Computed values

compound	space group	system	theory	remark	result	experimental value
Li2AuGa (110)	F-43m	film 4.4 angstroms in thickness	r2SCAN	-	workfunction 3.2 eV	-
InGaAlSb3 (100)	Imm2	film 8.9 angstroms in thickness	PBEsol	-	⟨dNN⟩ 2.684 Å; extent of the slab's atomic coordinates along the surface normal 7.320 Å; shortest interatomic contact 2.629 Å	-
TiAl (11-20)	P-6m2	film 5.8 angstroms in thickness	PBE	-	workfunction 3.4 eV	-
CuS2	Pnnm	(100) surface, 11.8 Å film	PBEsol	doubtful: it includes the strain energy of another functional's geometry	E_surf 0.6 J/m^2	-
Al4As3P	P-43m	-	revPBE+D3(BJ)	-	incompressibility 80 GPa	-
ScCu2InO4	P-3m1	-	LDA	-	average volume per atom 13 Å³/atom	-
ScInN2	R-3m	Hf substituting for Sc, 1 in 7	PBE	-	a 3.281 Å; cell parameter along the c axis 15.90 Å; ⟨d⟩ from the doped site to its 6 NNs 2.232 Å; relative change in volume per atom 0.576 %	-
ThRhSi3	I4mm	Al_Si center (4-fold site), sublattice concentration 1/15	PBEsol	-	density of states within about 0.4 eV of the Fermi energy 0.384 states/eV per atom	-
MgSiO3	C2/m	-	WC	-	me* 0.38 mₑ	-
TiSnS3Se	P3m1	Se_S^0 center (site 1 of 6), supercell of 36 atoms	r2SCAN+D3(BJ)	-	mean outward displacement of first-shell atoms from the defect site 0.053 Å; max. displacement of host atoms 0.069 Å	-
HfTiSSe3	Pm	ultrathin sheet, 1-layer-thick film	r2SCAN+rVV10	-	IP 5.5 eV	-
CoNiSi4	R-3m	-	PBEsol	-	E_f -0.5 eV/atom	-
ZnSnAsSb	R3m	(11-20) surface, 4.3 Å film	PBEsol	-	IP 4.9 eV	-
InGaAlP3	P3m1	(11-20) surface, 7.9 Å film	LDA	-	electron affinity (EA) 4.4 eV	-
InAlN2	I-42d	(110) surface, 5.0 Å film	rev-vdW-DF2	-	electron affinity (EA) 4.5 eV	-
YInTeSe (11-20)	R3m	film 4.2 angstroms in thickness	PBEsol	-	electron affinity (EA) 3.4 eV	-
ZrSnS4	P2/m	ultrathin sheet, 2 layers thick	PET-OMat-S+D3(BJ) (machine-learned potential)	-	cleavage energy 0.4 J/m^2	-
SnSi4Ge5	Cm	As_Ge center (next to 4 Si), sublattice concentration 1/15	PBEsol	-	substitution energy 0.6 eV	-
MnP-type PtGe	Pnma	-	PBE	-	E_f -0.4 eV/atom	formation enthalpy -90.79 kJ/mol, or -0.4705 eV/atom (direct synthesis calorimetry)
Cd3S2Te	P-3m1	(11-20) surface, 6.0 Å film	MACE-MPA-0 (machine-learned potential)	-	E_surf 0.4 J/m^2	-
Sn3Si5	P3m1	P substituting for Si (site 5 of 5), 5% P	PBEsol	doubtful	density of states within about 0.4 eV of the Fermi energy 0.213 states/eV per atom	-
Li4NF (001)	I41/a	film 9.8 angstroms in thickness	PBEsol	-	E_surf 0.8 J/m^2	-
β-NiMn	-	-	PBEsol	-	density of states within about 0.2 eV of the Fermi energy 0.800 states/eV per atom; spin polarization ratio near the Fermi energy -63.23 %; highest spin moment of any atom 3.323 μB	-
AgCu4Al5	Cm	-	PBEsol	-	density of states within about 0.4 eV of the Fermi energy 0.203 states/eV per atom	-